DFT results

When orthorhombic MnCu3 (space group Cmmm, orthorhombic) is calculated with TPSS (remark: not the ground state), the magnetic moment per atom is 0.91 μB/atom.
When Au2BaSnO4 (space group P-3m1) is calculated with MACE-MPA-0 (machine-learned potential), the K0 is 53 GPa.
When monoclinic CrVS4 (space group P2/m, monoclinic) is calculated with PBE+D3(BJ), the magnetic moment per atom is 0.00 μB/atom.
We ran LDA on cubic TiNb3Li4 (space group Im-3m, cubic) (ε_biax = -2% in the (111) plane) and found that its volume per atom is 14.0 Å³ per atom.
We ran MACE-MPA-0+D3(BJ) (machine-learned potential) on 2H-WSe2 (space group P63/mmc) (+1% biaxial strain in the (0001) plane) and found that its energy relative to the unstrained structure is 2.730 meV atom⁻¹ and its ⟨σ∥⟩ (tension positive) is 2.076 GPa.
We ran PBEsol on InGa5N6 (space group Cm) (+1.5% biaxial strain in the (001) plane) and found that its longest center-to-vertex distance in the N coordination polyhedron is 2.132 Å and its strain perpendicular to the (001) plane is -1.208 %.
When orthorhombic ordered Sn0.5Si1.5GeC (space group Amm2, orthorhombic) is calculated with PBE, the D(E) averaged from about 0.2 eV below to about 0.2 eV above EF is 0.215 states/eV per atom.
Experiment gives unstrained TaMoN (P4/nmm) a volume of 12.34 Å³/atom (diffraction). When TaMoN (space group P4/nmm) (-1.5% biaxial strain in the (110) plane) is calculated with PBE, the volume per atom is 12.1 Å³ per atom.
When rhombohedral ordered Ga0.5In1.5O3 (space group R3, rhombohedral) is calculated with LDA, the computed minimum direct band gap is 1.622 eV.
When cubic MoIrSi (space group F-43m, cubic) is calculated with r²SCAN, the volume per atom is 16.5 Å³ per atom.
Experimentally, ZnS (sphalerite, F-43m) has a band gap of 3.6 eV. We ran mBJ on 15R-zinc monosulfide (space group R3m, rhombohedral) and found that its computed minimum direct band gap is 3.831 eV.
When Si2CGe (space group P-4m2) (-2% biaxial strain in the (001) plane) is calculated with GFN1-xTB (tight binding), the D(E) averaged from about 0.2 eV below to about 0.2 eV above EF is 0.145 states/eV per atom, the energy relative to the unstrained structure is 8.854 meV atom⁻¹ and the ⟨σ∥⟩ (tension positive) is -4.283 GPa.